First-principles data

* corundum-type V2O3 [R-3c, no. 167]: BEEF-vdW isotropic shear modulus 92.3 GPa, isotropic Young's modulus 239 GPa, isotropic Poisson's ratio 0.296, elastic constant C11 289 GPa, elastic constant C12 127 GPa, elastic constant C13 152 GPa [measured: shear modulus 80.18 GPa (α-Al2O3 type (trigonal), single crystal, 273 K, Hill average, ultrasonic pulse), Poisson's ratio 0.294 (α-Al2O3 type (trigonal), single crystal, 298 K, Hill average, ultrasonic pulse), C11 216 GPa (trigonal, single crystal, 293 K, ultrasonic), C12 71 GPa (trigonal, single crystal, 293 K, ultrasonic), C13 148 GPa (trigonal, single crystal, 293 K, ultrasonic)]
* Na2In2GeSe6 [Cc, no. 9]: GGA-PBE calculated band gap 1.40 eV [measured: band gap 2.47 eV (monoclinic)]
* cubic CaZrO3: DFT-LDA volume 13.4 Å³ per atom [measured: volume 12.99 Å³/atom (diffraction)]
* Sn2P2Se6 [P2_1/c, no. 14]: SCAN energy of formation -0.25 eV per atom
* SmBiW2O9 [Pnma, no. 62]: r2SCAN+rVV10, corrected for spin-orbit coupling energy of formation -2.49 eV per atom
* fangite (Tl3AsS4): HSE energy of formation -0.34 eV per atom
* Cr3Si [Pm-3n]: PBE+D3 lattice constant a 4.468 Å [measured: a = 4.555 Å (A15)]
* ilmenite-type NiTiO3: r²SCAN calculated band gap 2.37 eV
* B1 CaSe, r2SCAN+rVV10 optimized structure: RPA cohesive energy 4.26 eV per atom [measured: cohesive energy 776 kJ/mol (heats of formation)]
* rock-salt BaSe [Fm-3m], on the r2SCAN+rVV10 structure: G0W0@r2SCAN calculated least direct gap 3.80 eV [measured: smallest direct gap 3.66 eV (NaCl structure, 2 K, at X)]
* zinc-blende MnS: r2SCAN+D3 calculated least direct gap 2.11 eV
* Heusler Ru2MnSi [Fm-3m, no. 225]: r2SCANh lattice constant a 5.878 Å [measured: a = 5.887 Å (powder)]
* Na2Te [Fm-3m], on the r2SCAN+rVV10 structure: RPA cohesive energy 2.57 eV per atom [measured: cohesive energy 2.52 eV per atom (heats of formation)]
* NdIr2 [Fd-3m]: B3LYP lattice constant a 7.740 Å [measured: a = 7.605 Å (diffraction)]
* lawrencite (FeCl2): BLYP (remark: it relaxed far from the starting structure) net moment 1.33 μB per atom [measured: saturation moment per atom 1.467 μB (single crystal, in a saturating field, 4.2 K, saturation magnetisation above the metamagnetic transition)]
* Ba2TiO4 [P21/c]: BLYP volume 19.0 Å³ per atom [measured: volume 17.61 Å³/atom (diffraction)]
* zinc-blende CdSe [F-43m, no. 216]: r²SCAN elastic constant C33 62.9 GPa, elastic constant C44 22.5 GPa, elastic constant C66 22.5 GPa
* Sr2CdGe2OS6 [P-42_1m, no. 113]: GGA-PBE calculated least direct gap 2.33 eV [measured: band gap 2.95 eV (optical)]
* kieserite-type FeSO4·H2O: PBE+U spin moment of Fe 3.46 μB
* CaTi2O4-type MgCr2O4: GGA-PBEsol bulk modulus 201 GPa [measured: bulk modulus 185.4 GPa (with its pressure derivative fixed at 4, by x-ray diffraction under pressure)]
* PtAs2 [Pa-3, no. 205]: vdW-DF-cx volume 17.9 Å³ per atom [measured: volume 17.70 Å³/atom (diffraction)]
* marcasite CrSb2: revPBE+D3 (remark: D3 may have made this false) volume 21.9 Å³ per atom [measured: volume 22.59 Å³/atom (diffraction)]
* GaBr3 [P2_1/c, no. 14], r2SCAN+rVV10 optimized structure: RPA energy of formation -0.96 eV per atom [measured: GaBr3 (phase not stated): formation enthalpy -92.4 kcal/mol, or -1 eV/atom (298 K)]
* Al: r2SCANh lattice constant a 3.985 Å [measured: a = 4.04 Å (fcc, 298 K)]